Calculated properties

Calculations on Cu4ICl3 (space group P-43m) (biaxially strained by -3% in the (111) plane, cell otherwise fixed) with GLLB-SC yield a calculated E_g^dir of 2.286 eV.
With HSE06@PBE, we obtain for wurtzite GaAs (space group P6_3mc) (-2.4% [1-100] uniaxial strain, lateral dimensions fixed) a calculated E_g^dir of 1.175 eV. As measured, unstrained GaAs (cubic, F-43m) has a band gap of 1.4 eV (298 K).
With HSE06, we obtain for AlB3N3P (space group Pmm2) a calculated E_g^dir of 2.584 eV.
With HSE06@PBE, we obtain for Al2B2N3As (space group Pmm2) (under 6 GPa pressure) a calculated E_g^dir of 1.137 eV.
Calculations on Cd2Mg2TeSe3 (space group R3m) (same cell size and shape as Mg2Zn2TeSe3) with PBE0 yield a calculated E_g^dir of 2.730 eV.
With PBEsol, we obtain for LaScTa2O8 (space group Cm) (-2% uniaxial strain along [100]) a calculated E_g^dir of 3.625 eV.
Calculations on Ge3Si3N8 (space group Cc) ((100)-plane biaxial strain: +1%) with HSE06@PBE yield a calculated E_g^dir of 4.556 eV.
Calculations on GaN (space group P6_3/mmc) with HSE06@PBE yield a calculated E_g^dir of 2.806 eV. In the lab, GaN (wurtzite, P63mc) shows a band gap of 3.4 eV (at Γ).
Calculations on AlCu2ScO4 (space group P-3m1) with HSE06 yield a calculated E_g^dir of 3.812 eV.
Calculations on ZrSe2 (space group P4_2/nmc) with PBE yield a calculated E_g^dir of 0.539 eV. Experimentally, ZrSe2 (P-3m1) has a smallest direct gap of 1.61 eV.
With PBE0@PBE, we obtain for wurtzite CdTe (uniaxially strained by +0.5% along [1-100]) a calculated E_g^dir of 2.227 eV. As measured, CdTe (P63mc) has a band gap of 1.47 eV (film, UV-Vis absorption).
With PBE, we obtain for GeBi4Te7 (space group P-3m1) (uniaxially strained by +3.6% along [11-20]) a calculated E_g^dir of 0.278 eV. In experiments on unstrained GeBi4Te7 (P-3m1), the band gap is 0.22 eV (0 K).
With GW (G0W0@PBE), we obtain for rocksalt MgS (space group Fm-3m) (uniaxially strained by -0.5% along [001]) a calculated E_g^dir of 5.277 eV.
With r²SCAN, we obtain for ilmenite-type AgSbO3 a calculated E_g^dir of 0.586 eV. As measured, AgSbO3 (Fd-3m) has a band gap of 2.3 eV (powder, spectroscopic ellipsometry).
With r2SCAN+SOC, we obtain for ZnHg2Te3 (space group C2) a calculated E_g^dir of 1.191 eV.
Calculations on Cd2Al3GaS8 (space group C2) (+4.5% biaxial strain in the (010) plane) with revPBE yield a calculated E_g^dir of 2.348 eV.
With PBEsol, we obtain for Sr3BaHF7 (space group Amm2) a calculated E_g^dir of 4.696 eV.
Calculations on HfSnSiO6 (space group P1) with PBE0@PBE yield a calculated E_g^dir of 5.930 eV.
Calculations on a nanosheet of GeSSe with PBEsol (remark: doubtful: the gap is so narrow that the bands may be crossed or inverted) yield a calculated E_g^dir of 0.681 eV.
With r²SCAN, we obtain for PtZr3S8 (space group R-3m) (biaxially strained by -3% in the (11-20) plane, cell otherwise fixed) a calculated E_g^dir of 0.748 eV.
With HSE06, we obtain for HfRb4Se4 (space group P-43m) a calculated E_g^dir of 3.594 eV.
Calculations on LiNa3S4 (space group P-3m1) ((0001)-plane biaxial strain: -2.4%) with HSE06@PBE yield a calculated E_g^dir of 2.271 eV.
Calculations on TaAlSr2O6 (space group P4/mmm) (biaxially strained by +1.5% in the (001) plane, cell otherwise fixed) with r²SCAN yield a calculated E_g^dir of 2.029 eV.
Calculations on Sc2CdO4 (space group Fd-3m) with SCAN yield a calculated E_g^dir of 3.214 eV.